Computed values

r2SCAN+rVV10 run on cubic stannous telluride, neutral vacant Te site finished: net moment change per monovacancy (ΔM_vac) = 0.00 Bohr magnetons
r2SCAN meta-GGA run on GeSb12O20 in I23, no. 197 finished: average volume per atom = 15.0 Å3/atom
HSE06 hybrid DFT run on LiGe3SbTe5 in R3m finished: calculated minimum direct energy gap = 1.14 eV, calculated fundamental gap including spin–orbit effects = 0.69 eV, crystal density = 5.92 g/cm3, energy above the lowest-energy combination of other phases = 39 meV atom⁻¹
an optimally tuned hybrid (PBE-based, with a spin-orbit correction) run on Sr2Ag2ZrS5 in C2/m, no. 12 finished: calculated direct–fundamental bandgap difference (optimally tuned hybrid functional) = 0.31 eV
r2SCAN meta-GGA run on Ruddlesden-Popper BaLa2Fe2O7 finished: bulk modulus B0 = 159 GPa
HSE06 hybrid DFT run on iron(II) pyroborate (Fe2B2O5) in P-1, no. 2 finished: calculated band-gap energy = 3.50 eV [measured: band gap = 3.6 eV (absorption edge from diffuse reflectance)]
r2SCAN meta-GGA run on YAl3N4 in Cm, no. 8, Se at an interstitial site finished: ΔV_rel(Se_i) = 29.7 Å3, change in total cell magnetisation on addition of one selenium atom = 0.00 Bohr magnetons
HSE06 hybrid DFT run on MgCd2S3 in Cmc21 finished: calculated minimum direct energy gap = 2.94 eV, calculated fundamental gap including spin–orbit effects = 2.92 eV
r2SCAN+rVV10 run on CsMnP in P4/nmm, no. 129 finished: crystal density = 4.60 g/cm3, energy above the lowest-energy combination of other phases = -117 meV atom⁻¹, E_coh = 3.28 eV per atom
r2SCAN meta-GGA run on La12Y11ScO24(O2)12(100) surface in Cm, no. 8 finished: surface energy γ = 0.95 J m-2
HSE06 hybrid DFT run on orthorhombic perovskite LaTmO3 (remark: 4f levels left out) finished: calculated minimum direct energy gap = 6.46 eV, calculated fundamental gap including spin–orbit effects = 6.43 eV
r2SCAN meta-GGA run on RbPdCd3 in Imma, (010) surface finished: electron work function = 2.24 eV